Computed values

Crystal  Space group  System  Method  Remark  Result  expt.
trigonal Hg2SnF6  P-31m  -  DFT-PBE  -  electron band mass 0.39 m_e  -
orthorhombic GeSi2O6  C222  +0.8% uniaxial strain along [001]  DFT-PBEsol  -  lattice parameter a 5.157 angstrom; b 9.046 angstrom; cell parameter along the c axis 5.740 angstrom; density 2.788 g/cm³; mean NN distance 1.641 angstrom; average lateral strain -0.354 %  -
Cd2ZnTe3  Imm2  -  DFT (r2SCAN)  -  mean atomic volume 32.9 Å³/atom  -
NaTi2CAs  P4mm  -  WC  doubtful: it includes the strain energy of another functional's geometry  heat of formation -0.35 eV atom⁻¹  -
orthorhombic Hf3SnO8  C222  -  PET-OMat-S (machine-learned potential)  -  mean atomic volume 14.2 Å³/atom  -
ScInSi2O7  C2  -  rSCAN  -  calculated smallest direct gap 4.039 eV  -
hexagonal ordered Ge0.5Si0.5N  P-6m2  -  rev-vdW-DF2  -  mean atomic volume 11.9 Å³/atom  -
orthorhombic InGa2P3  Imm2  at 4 GPa  PET-OMAD-S (machine-learned potential)  -  mean atomic volume 20.7 Å³/atom  -
quartz (SiO2)  P3221  -  Tersoff (force field)  -  bulk elastic modulus 72 GPa  bulk modulus 37 GPa (quartz, 298 K)
monoclinic BaPbN2C2S2Cl2  Pm  -  HSE06@PBE  -  calculated band gap 3.81 eV  -
tetragonal K4HF3  P4/mmm  -  SevenNet-0 (machine-learned potential)  -  Hill-averaged shear modulus G_H 13.01 GPa; E_Hill 32.86 GPa; elastic modulus C11 39.68 GPa; elastic modulus C12 17.58 GPa; elastic modulus C13 12.30 GPa; elastic modulus C33 43.95 GPa  -
orthorhombic FePdPt2  Pmmm  +2.25% shear strain between [010] and [100]  LDA (VWN)  -  density of states within about 0.4 eV of the Fermi energy 1.049 states/eV per atom; largest local magnetic moment (spin contribution) 3.184 μB  -
orthorhombic Al3PAs2  Imm2  -  PBEsol+SOC  doubtful  electron band mass 0.31 m_e  -
SrPd2As2  I4/mmm  +2% biaxial strain in the (001) plane  DFT-PBEsol  doubtful: the k-mesh, or the interpolation on it, may be too coarse  density of states within about 0.2 eV of the Fermi energy 0.391 states/eV per atom  -
tetragonal BiScO3  P4mm  at 2 GPa  r2SCAN+rVV10  -  mean atomic volume 13.9 Å³/atom  BiScO3 (C2) at ambient pressure: volume 13.73 Å³/atom (diffraction)
YScInN3  Cmmm  -  LAK  doubtful: it includes the strain energy of another functional's geometry  heat of formation -1.24 eV atom⁻¹  -